First-principles data

crystal & space group & case & theory & high-frequency relative permittivity & lab value \\
\hline
Ruddlesden-Popper distrontium titanate & I4/mmm & on the r2SCAN+rVV10 structure & r²SCAN & 4.55 & electronic permittivity = 4.5 (powder, infrared reflectivity fit) \\
corundum-type Co$_{4}$Nb$_{2}$O$_{9}$ & - & - & PBE+U & 5.74 & - \\
BaTi4O9 & Pmmn & - & B3LYP & 4.78 & - \\
orthorhombic antimony(III) selenide & - & - & revPBE+D3 & 23.5 & electronic permittivity = 13.7 (along a, 300 K, infrared reflectance) \\
SmScO3 & Pnma & - & HSE06 & 4.19 & - \\
Br1 Na1 O3 & P2$_{1}$3 & - & BLYP & 2.68 & - \\
neodymium aluminum oxide (NdAlO$_{3}$) & R$\bar{3}$c & on the r2SCAN+D4 structure & r²SCAN & 4.24 & - \\
thulium orthoferrite (TmFeO$_{3}$) & Pnma & - & RPBE & 10.1 & - \\
rock-salt lithium chloride & - & - & PBE0 & 2.83 & electronic permittivity = 2.78 \\
rock-salt baria & - & - & revPBE+D3 & 4.15 & electronic permittivity = 4 (square of refractive index) \\
rock-salt strontium monosulfide & Fm$\bar{3}$m & - & PBE0 & 4.16 & electronic permittivity = 4.4 (rock-salt) \\
strontium dinitrate (Sr(NO$_{3}$)$_{2}$) & Pa$\bar{3}$ & - & PBE0 & 2.35 & electronic permittivity = 2.46 \\